Computed values

Within OFR2, ZrTi$_2$PdO [I4/mcm, no. 140] (remark: doubtful: it includes the strain energy of another functional's geometry) is found to have a heat of formation of -1.40 eV atom⁻¹.
Hf2TiN2 [R3m] was studied in r²SCAN, where its average volume per atom equals 13.1 Å³/atom.
Ba$_2$Cu$_3$P [Pmm2, no. 25] was studied in HSE06 (remark: doubtful: it includes the strain energy of another functional's geometry), where its heat of formation equals -0.37 eV atom⁻¹.
Within LDA, Cu3Au-type TiPt$_3$ (remark: without LO-TO splitting) is found to have a highest optical phonon frequency at Γ of 184 cm-1.
FeCo$_2$PdN [P4/mmm, no. 123] was studied in SCAN, where its magnetization M equals 1.33 Bohr magnetons per atom.
Within r²SCAN, FeAuF$_6$ [R$\bar{3}$, no. 148] (+0.8% isotropic strain within the (10$\bar{1}$0) plane) is found to have a magnetization M of 0.38 Bohr magnetons per atom.
ReB2-type RuB2 [P63/mmc] was studied in PET-MAD-S 1.6 (machine-learned potential), where its lowest zone-center optical phonon frequency (negative if imaginary) equals 167.8 cm-1.
α-PbO2-type tin dioxide [Pbcn, no. 60] (+2.4% isotropic strain within the (001) plane) was studied in BLYP, where its average volume per atom equals 13.1 Å³/atom. In the lab, unstrained SnO2 (P42/mnm) shows a volume of 11.92 Å³/atom (diffraction).
Within SevenNet-0 (machine-learned potential), Nb$_3$Al$_5$ [Cmmm, no. 65] (remark: doubtful: it relaxed to a cell whose proportions differ from the given one's by over 8%) is found to have a shear modulus (VRH average) of 20.63 GPa, an isotropic Young's modulus in the Voigt–Reuss–Hill (VRH) scheme of 59.08 GPa, a Poisson's ratio from the Hill-averaged bulk and shear moduli of 0.432, a longitudinal sound speed in the polycrystalline material of 5.768 km s⁻¹, a transverse wave speed c$_T$ in a polycrystalline solid of 1.993 km s⁻¹ and a Debye temperature from elastic constants of 264.8 K.
indium sulfide (In$_2$S$_3$) [R$\bar{3}$c, no. 167] (+1% isotropic strain within the (10$\bar{1}$0) plane) was studied in r²SCAN, where its average volume per atom equals 22.5 Å³/atom. As measured, unstrained In2S3 (R-3c) has a volume of 21.83 Å³/atom (diffraction).
silver(III) oxide (Ag$_2$O$_3$) [Fdd2, no. 43] (-1% isotropic strain within the (100) plane) was studied in MACE-MPA-0 (machine-learned potential), where its lowest zone-center optical phonon frequency (negative if imaginary) equals 77.72 cm-1.
Within SevenNet-l3i5 (machine-learned potential), HfTaNbC$_3$ [I4mm, no. 107] is found to have a shear modulus (VRH average) of 164.1 GPa, an isotropic Young's modulus in the Voigt–Reuss–Hill (VRH) scheme of 411.7 GPa, an elastic stiffness c11 of 491.3 GPa, an elastic stiffness c12 of 235.1 GPa, an elastic stiffness c13 of 114.5 GPa and an elastic stiffness c33 of 599.7 GPa.